First-principles data

crystal	space group	case	expt.	theory	remark	result
Rh7In3	P-1, No. 2	-	-	r²SCAN	-	a-axis lattice constant 4.051 angstrom; cell length b 5.545 angstrom; length of lattice vector c 7.388 angstrom
GeS2	Fdd2	(010) surface, 9.4 Å film	-	r²SCAN	-	electron affinity 4.57 eV
MgAg3	P6_3/mmc, No. 194	(0001) surface, 9.5 Å film	-	GGA-PBEsol	doubtful	work function Φ 4.41 eV
Au3Al3SeS5	Cm, No. 8	-	-	MACE-MPA-0 (machine-learned potential)	-	G_Hill 27.24 GPa; VRH Young's modulus 73.20 GPa; largest normal-mode wavenumber at the simulation cell's Brillouin-zone center 420.4 cm-1; alloy formation enthalpy from the R-3m parent compounds AuAlS2 and AuAlSe2 6.932 meV per atom; Poisson's ratio (Voigt–Reuss–Hill average) 0.344; longitudinal acoustic velocity (polycrystalline average) 4.306 km/s
Hf4NiSi	P4/mcc	neutral Si-on-Ni antisite, 24-atom cell, from the pure elements	-	GGA-PBEsol	-	defect formation energy -1.27 eV
CoPdAu2In	P3m1, No. 156	silver at the indium position (AgIn), 1 in 6	-	r²SCAN	-	density of states within about 0.4 eV of the Fermi energy 0.448 states/eV per atom; total spin moment m_s of the cell 0.007 μB; highest spin magnetic moment among all atomic sites 2.143 μB; degree of spin polarisation around E_F 0.18 %
Hf4NbCN4	Cm, No. 8	neutral oxygen at an interstitial site (O_i), 30-atom cell	-	r2SCAN+rVV10	-	density of states within about 0.4 eV of the Fermi energy 0.248 states/eV per atom
NiCu2Al2	-	(010) film, about 7 Å thick ({001} on the underlying tetragonal axes), with Ga for the outermost Al	-	HSE	-	work function Φ 4.45 eV
Sc2Zn3In3	Pmmm, No. 47	niobium at the scandium position (NbSc), 1 in 8	-	HSE	-	substitutional energy 0.96 eV
Sn2GeS3	-	sheet	-	PBE0@PBE	-	electron affinity 2.55 eV
SnSiTe3	P-1, No. 2	antimony at the tellurium position (SbTe) (site 2 of 3), 1 in 18	-	DFT-LDA	doubtful: it includes the strain energy of another functional's geometry	substitutional energy 0.81 eV
tantalum disilicide	P3_112, No. 151	vanadium at the silicon position, 1 in 18	-	r²SCAN	-	substitutional energy 1.27 eV
Na3CrO4	I-42m	-	-	PET-OMat-S (machine-learned potential)	-	G_Hill 16.99 GPa; VRH Young's modulus 45.54 GPa; elastic constant C11 66.91 GPa; elastic constant C12 35.99 GPa; elastic constant C13 41.73 GPa; elastic constant C33 55.29 GPa
ZrNbNO3	P2_1, No. 4	(100) surface, 10.0 Å film	-	LDA (VWN)	doubtful: it includes the strain energy of another functional's geometry	specific surface energy 1.49 J/m^2
Co3Ni4Al7	Pm	neutral C interstitial, 28-atom cell, from the pure elements	-	MACE-MPA-0 (machine-learned potential)	-	defect formation energy 2.78 eV
molybdenum(IV) telluride	P-6m2, No. 187	two-dimensional structure, 1 layer	MoTe2 (P63/mmc): electron affinity 4.14 eV (film, 5.6 nm, UPS valence edge combined with the Tauc gap)	r2SCAN+rVV10	-	electron affinity 3.90 eV
BeZnTe2	Pna2_1, No. 33	-	-	GGA-PBEsol	-	v_t (polycrystal) 2.370 km/s; Θ_D (elastic) 269.2 K
GdIrIn	P31m, No. 157	rhodium at the iridium position (RhIr) (next to 6 Gd and 3 In), 1 in 9	-	GGA-PBEsol	-	substitutional energy -0.14 eV
Pd8Cu	I4/mmm, No. 139	-	-	GGA-PBEsol	-	average volume per atom 14.2 Å³/atom
CoNiGe	P-62m, No. 189	(10-10) surface, 17.1 Å film	-	GGA-PBEsol	doubtful	specific surface energy 2.05 J/m^2
PtSnS	Pca2_1, No. 29	neutral tin-on-platinum antisite (SnPt), 24-atom cell	-	GW (G₀W₀@r2SCAN)	-	computed widest DOS gap near the Fermi level E_F 0.606 eV; computed E_gap (HOMO-LUMO) 0.606 eV
CaMn4Al8	I4/mmm	Ni substituting for Mn, 12.5% Ni	-	GGA-PBEsol	-	density of states within about 0.4 eV of the Fermi energy 0.728 states/eV per atom; degree of spin polarisation around E_F -7.14 %; total spin moment m_s of the cell 12.69 μB; highest spin magnetic moment among all atomic sites 2.054 μB
IrRh3	Pm-3m	-	-	HSE	-	density of states within about 0.4 eV of the Fermi energy 0.882 states/eV per atom
TmH3	P63/mmc	-	-	OFR2	-	total magnetic moment per atom 0.45 μB per atom
Al7P4As3	R3	S substituting for P (site 2 of 2), 1 in 12	-	r²SCAN	-	computed widest DOS gap near the Fermi level E_F 1.860 eV; computed E_gap (HOMO-LUMO) 0.000 eV
Ti5Pd	Cmmm, No. 65	-	-	vdW-DF-cx	doubtful: it includes the strain energy of another functional's geometry	heat of formation -0.19 eV per atom
CaTl2Br4	C2/m, No. 12	(100) surface, 12.2 Å film	-	HSE	-	average nearest-neighbor distance ⟨d_NN⟩ 2.986 angstrom; slab thickness d between the centres of the outermost atoms 10.35 angstrom; min. internuclear distance 2.873 angstrom
TaCoNiAl	F-43m	-	-	DFT-LDA	-	density of states within about 0.2 eV of the Fermi energy 0.991 states/eV per atom; mean carrier speed at the Fermi energy 2.211 10⁵ m/s
bismuth orthoniobate	C2/c, No. 15	(010) surface, 11.2 Å film	-	MS1	doubtful: it includes the strain energy of another functional's geometry	specific surface energy 0.75 J/m^2
Pd3Au	I4/mmm, No. 139	neutral gold-on-palladium antisite (AuPd) (site 1 of 2), 32-atom cell, Au-rich	-	HSE	doubtful: it includes the strain energy of another functional's geometry	defect formation energy -0.29 eV
NiAu2	-	thin film exposing the (001) face, about 13 Å thick	-	HSE	doubtful	work function Φ 4.67 eV
β-zinc(II) oxalate	-	gallium at the zinc position (GaZn), 1 in 6	-	HSE06+D3(BJ)	doubtful: the run may have ended in a false, metastable or unconverged electronic or spin state	computed widest DOS gap near the Fermi level E_F 3.359 eV; computed E_gap (HOMO-LUMO) 1.344 eV; highest spin magnetic moment among all atomic sites 0.098 μB